Computed values

| Compound | Symmetry | observed | Method | Result |
|---|---|---|---|---|
| AgScYZn | P4mm, No. 99 | - | PET-MAD-S 1.6 (machine-learned potential) | c<sub>44</sub> 39.44 GPa; Poisson's ratio from the Hill-averaged bulk and shear moduli 0.300; longitudinal wave velocity of the polycrystalline aggregate 4.368 km/s; transverse sound velocity v<sub>t</sub> of the polycrystalline aggregate 2.335 km/s; elastic-constant Debye temperature T<sub>D</sub> 280.2 K |
| CN<sub>4</sub>Nb<sub>4</sub>Ti | P3m1, No. 156 | CN4Nb4Ti (alloy, Fm-3m): Poisson's ratio 0.24 (sound velocity) | MACE-MPA-0 (machine-learned potential) | c<sub>44</sub> 68.16 GPa; Poisson's ratio from the Hill-averaged bulk and shear moduli 0.340; longitudinal wave velocity of the polycrystalline aggregate 8.112 km/s; transverse sound velocity v<sub>t</sub> of the polycrystalline aggregate 3.999 km/s; elastic-constant Debye temperature T<sub>D</sub> 603.5 K |
| Al<sub>3</sub>Pd<sub>2</sub>Sc | P6/mmm, No. 191 | - | PET-OMat-S (machine-learned potential) | c<sub>44</sub> 60.90 GPa; Poisson's ratio from the Hill-averaged bulk and shear moduli 0.286; longitudinal wave velocity of the polycrystalline aggregate 5.938 km/s; transverse sound velocity v<sub>t</sub> of the polycrystalline aggregate 3.248 km/s; elastic-constant Debye temperature T<sub>D</sub> 419.9 K |
| CdK<sub>2</sub>O<sub>4</sub>Sn | I-4, No. 82 | - | DFT (PBEsol) | c<sub>44</sub> 20.45 GPa |
| MgSe<sub>2</sub>Zn | R3m, No. 160 | - | PET-OMat-S (machine-learned potential) | c<sub>44</sub> 17.01 GPa; Poisson's ratio from the Hill-averaged bulk and shear moduli 0.318; longitudinal wave velocity of the polycrystalline aggregate 4.337 km/s; transverse sound velocity v<sub>t</sub> of the polycrystalline aggregate 2.241 km/s; elastic-constant Debye temperature T<sub>D</sub> 254.5 K |
| CdMgS<sub>5</sub>Zn<sub>3</sub> | R3m, No. 160 | - | PET-OMat-S+D3(BJ) (machine-learned potential) | c<sub>44</sub> 19.10 GPa; Poisson's ratio from the Hill-averaged bulk and shear moduli 0.340; longitudinal wave velocity of the polycrystalline aggregate 5.093 km/s; transverse sound velocity v<sub>t</sub> of the polycrystalline aggregate 2.509 km/s; elastic-constant Debye temperature T<sub>D</sub> 303.6 K |
| Ba<sub>2</sub>CaSb<sub>2</sub>Sr | P-4m2, No. 115 | - | PET-MAD-S 1.6 (machine-learned potential) | c<sub>44</sub> 15.17 GPa; Poisson's ratio from the Hill-averaged bulk and shear moduli 0.246; longitudinal wave velocity of the polycrystalline aggregate 3.382 km/s; transverse sound velocity v<sub>t</sub> of the polycrystalline aggregate 1.964 km/s; elastic-constant Debye temperature T<sub>D</sub> 192.0 K |
| Cu<sub>3</sub>VY<sub>2</sub> | R-3m, No. 166 | - | PET-OMat-S (machine-learned potential) | c<sub>44</sub> 20.38 GPa; Poisson's ratio from the Hill-averaged bulk and shear moduli 0.363; longitudinal wave velocity of the polycrystalline aggregate 4.053 km/s; transverse sound velocity v<sub>t</sub> of the polycrystalline aggregate 1.879 km/s; elastic-constant Debye temperature T<sub>D</sub> 241.4 K |